Ir3 Si1 (I4/mcm, No. 140), compare: mixture
functional: RPBE
volume calculated with the RPBE functional: 14.16 Å³ per atom
RPBE formation energy: -0.364 eV atom⁻¹
observed: formation enthalpy -36.7 kcal/mol (298 K)

ferrous titanate (FeTiO$_{3}$) (Pnc2, No. 30)
functional: r2SCAN+U
maximum local magnetic moment: 3.39 Bohr magnetons
spontaneous magnetization: 0.00 T
energetic preference for ferromagnetism over the lowest-lying alternative ordering: -24 meV per magnetic atom
observed: FeTiO3 (ilmenite, R-3): ordered moment 4 μB (for Fe)

Br4 Fr4 I1 Tl1 (P4mm, No. 99)
functional: HSE06 hybrid DFT
calculated electronic band gap: 3.86 eV

TlLaHf2S6 (C2/m)
functional: r2SCAN meta-GGA
formation enthalpy: -1.75 eV atom⁻¹

Ag1 Ba2 O10 Ta3 (C2/m, No. 12)
functional: r2SCAN+rVV10
formation enthalpy: -2.98 eV atom⁻¹

F1 Fe2 K3 Te4 (Imm2, No. 44)
functional: r2SCAN linear response, mean field
mean-field Néel temperature T_N from linear-response theory: 1017 K

Co1 N1 Re2 (P-6m2, No. 187)
functional: r2SCAN meta-GGA
net spin moment: 0.00 Bohr magnetons per atom

Ga3 Ti5 (I4/mcm, No. 140)
functional: DFT (PBE)
cell volume per atom: 16.4 Å³ per atom
observed: Ga3 Ti5 (P63/mcm): volume 16.55 Å³/atom (diffraction)

lithium hafnate (Li$_{2}$HfO$_{3}$) (C2/c, No. 15)
functional: DFT (PBE)
formation enthalpy: -2.77 eV atom⁻¹
observed: formation enthalpy -1774 kJ/mol (monoclinic, 298 K)

Bi1 Cd1 Cl1 O2 (I4mm, No. 107)
functional: r2SCAN+rVV10
density: 7.33 g cm⁻³
formation energy ΔE$_{cp}$ relative to the most competing phases: 70 meV atom⁻¹
cohesive energy: 3.54 eV atom⁻¹

K2CaAs2O7 (C2/c)
functional: G₀W₀@r2SCAN, before the exciton
calculated G₀W₀ quasiparticle gap (excitonic effects neglected): 7.01 eV

Br2 Ca3 S2 (I4/mmm, No. 139)
functional: vdW-DF-cx
density: 3.01 g cm⁻³

Ir3 W1 (Pm-3m, No. 221)
functional: r2SCAN meta-GGA
density: 21.79 g cm⁻³
cohesive energy: 7.63 eV atom⁻¹
density of states at the Fermi level: 0.65 per eV per atom

Ag1 Li1 Se1 (P1, No. 1)
functional: r2SCAN meta-GGA
net spin moment: 0.00 Bohr magnetons per atom

Li2CaMgF6 (R3)
functional: r2SCAN0
cell volume per atom: 10.8 Å³ per atom

CsK2LiSe4 (I4/mcm)
functional: r2SCAN meta-GGA
net spin moment: 0.00 Bohr magnetons per atom

Cu2 Hg2 Mg3 Zr1 (P4mm, No. 99)
functional: r2SCAN meta-GGA
G: 36.3 GPa
modulus of elasticity in tension: 94 GPa

Ga1 O4 Ru1 (P2/c, No. 13)
functional: r2SCAN meta-GGA
cell volume per atom: 10.2 Å³ per atom

Co4 Cs3 O8 (P2, No. 3)
functional: r2SCAN+U
maximum local magnetic moment: 2.90 Bohr magnetons
spontaneous magnetization: 0.04 T
energetic preference for ferromagnetism over the lowest-lying alternative ordering: -376 meV per magnetic atom

Cu1 F6 K2 Sc1 (Fm-3m, No. 225)
functional: r2SCAN meta-GGA
cell volume per atom: 14.8 Å³ per atom

Li1 Ni1 O6 Sr2 (R-3m, No. 166)
functional: r2SCAN+U
remark: the magnetic order is undecided
maximum local magnetic moment: 0.49 Bohr magnetons
spontaneous magnetization: 0.31 T
magnitude of the spin polarization at the Fermi level: 100 %
energetic preference for ferromagnetism over the lowest-lying alternative ordering: 6 meV per magnetic atom

K4 O4 S1 Te1 (P3m1, No. 156)
functional: r2SCAN+rVV10
formation enthalpy: -1.80 eV atom⁻¹

As2 Si2 Te1 (Cmc2$_{1}$, No. 36)
functional: r2SCAN meta-GGA
cell volume per atom: 25.5 Å³ per atom

Ag2 F9 (P321, No. 150)
functional: DFT (PBE)
net spin moment: 0.09 Bohr magnetons per atom

LiCr2Cl6 (C2)
functional: r2SCAN+U
density: 2.97 g cm⁻³
formation energy ΔE$_{cp}$ relative to the most competing phases: 64 meV atom⁻¹

cuprous mercuric iodide (Cu$_{2}$HgI$_{4}$) (P-42m, No. 111)
functional: r2SCAN+rVV10
cell volume per atom: 32.4 Å³ per atom
observed: volume 32.40 Å³/atom (diffraction)

Co1 H3 O3 (P2$_{1}$2$_{1}$2$_{1}$, No. 19)
functional: r2SCAN+U+rVV10
density: 4.10 g cm⁻³
formation energy ΔE$_{cp}$ relative to the most competing phases: 10 meV atom⁻¹
observed: Co1 H3 O3 (phase not stated): density 4.46 g/cm³

Na2Nb3B12 (C2/m)
functional: DFT (PBE)
G: 126 GPa
modulus of elasticity in tension: 298 GPa

Cs5 Gd1 S4 (P4$_{2}$mc, No. 105)
functional: DFT (PBE)
cell volume per atom: 46.3 Å³ per atom

Li1 Mo1 O2 (F-43m, No. 216)
functional: HSEsol
calculated minimum direct band gap: 3.02 eV
density: 6.40 g cm⁻³
formation energy ΔE$_{cp}$ relative to the most competing phases: 47 meV atom⁻¹

Ag2 Sn1 Sr1 Te4 (I222, No. 23)
functional: r2SCAN meta-GGA
cell volume per atom: 33.2 Å³ per atom

Bi1 Cs2 Tl1 (Fm-3m, No. 225)
functional: DFT (PBE)
formation enthalpy: -0.13 eV atom⁻¹